DFT results

Y2ScInN4 [Pmm2], -3.6% uniaxial strain along [001], other dimensions held by PBE0-1/3 → theoretical direct band gap 3.117 eV
Ba3GeN [Pm-3m] by PBEsol → mean density of states in a window of roughly ±0.2 eV centred on EF 1.295 states/eV per atom, direction-averaged ωp 3.027 eV, ⟨ρλ⟩ (orientational average) 15.17 10⁻¹⁶ Ω m²
Pt2SiGe [Pmc21] by HSE06 → theoretical band gap 0.00 eV
orthorhombic PdPtS₂ [Pmmm] by PBEsol → heat of formation -0.43 eV per atom
tetragonal Sr₂CuInO₃S [P4/nmm], -0.8% (001) biaxial strain by HSE06 → unit-cell parameter a 4.059 Å, length of lattice vector c 15.67 Å, density 5.577 g/cm^3, average nearest-neighbor distance 2.260 Å, minimum first-shell distance around In 2.067 Å, maximum first-shell In–neighbour separation r_max 2.087 Å; vs experiment: unstrained Sr2CuInO3S (P4/nmm): a = 4.092 Å (powder XRD)
rhombohedral In₃AlSbAs₃ [R3m] by PET-OMat-S (machine-learned potential) → volume 29.8 Å3/atom
A15 Nb₃Ir, +1% (001) biaxial strain by r2SCAN → minimum optical phonon frequency ω_min at the Γ point (imaginary modes negative) 109.5 cm-1
RuPt2 [P-3m1] by PBEsol → room-temperature resistivity 10.5 micro-ohm cm
monoclinic Co₂NiSi₃ [C2/m] by PBEsol → minimum optical phonon frequency ω_min at the Γ point (imaginary modes negative) 176.2 cm-1
tetragonal Mn₂Rh₂BiSb [P4̄m2] by mBEEF → magnetic moment 1.29 Bohr magnetons per atom
rhombohedral As₂Sb₂S₃Se₃ [R3m] by r²SCAN+D3(BJ) → volume 23.6 Å3/atom
orthorhombic HfTaPdSb₃ [I2₁2₁2₁] by HISS (remark: doubtful) → energy of mixing ΔE_mix (reference states: Ta₂PdSb₃ and Hf₂PdSb₃, both in space group P4̄m2) 12.16 meV/atom
monoclinic Li₂ThSnSe₄ [P2/m], -2% (001) biaxial strain by r2SCAN (remark: without LO-TO splitting) → maximum zone-center phonon frequency (no LO-TO splitting) 247 cm-1
trigonal WTiSi₃C₅ [P3m1] by HSE06 (remark: doubtful: the cell's symmetry or starting geometry may have kept it from a lower structure; without LO-TO splitting) → maximum zone-center phonon frequency (no LO-TO splitting) 839 cm-1
monoclinic La₄RuIrAg₂ [Pm] by HISS → mean density of states in a window of roughly ±0.4 eV centred on EF 0.538 states/eV per atom
MgSeO [P213] by r2SCAN → K0 86 GPa